DFT results

Sr3Mn2O5Br2 (I4/mmm) | MACE-MPA-0 (machine-learned potential) (remark: doubtful: it relaxed to a cell whose proportions differ from the given one's by over 8%; without LO-TO splitting) | highest zone-center phonon frequency: 452 cm-1
C1 N2 Ta6 (P312, trigonal), +1.6% (10-10) biaxial strain, out-of-plane dimension fixed | BLYP | computed band gap: 0.00 eV
Cd2 Hg1 S2 Se1 (P3m1, trigonal) | Stillinger-Weber (force field) | bulk modulus: 61 GPa
Ti2TaVS8 (Cmm2), +1.5% biaxial strain in the (100) plane, other dimensions held | PBE | computed band gap: 0.00 eV
Au1 Cu3 Sn4 (Pmma, orthorhombic), biaxially strained by -2% in the (001) plane | r2SCAN | longest distance from Au to its first shell of neighbours: 2.936 Å | strain normal to the (001) plane: 2.447 %
Sn (Ia-3, cubic) | PET-OMat-S (machine-learned potential) | volume: 32.9 Å³/atom; vs experiment: Sn (I41/amd): volume 27.06 Å³/atom (298 K, diffraction)
AuAgSn3 (C2), +3% uniaxial strain along [100] | r2SCAN (remark: doubtful) | energy relative to the unstrained cell: 2.853 meV/atom
corundum-type Cr2O3 | LDA | computed band gap: 1.32 eV; vs experiment: band gap 3.5 eV (eskolaite)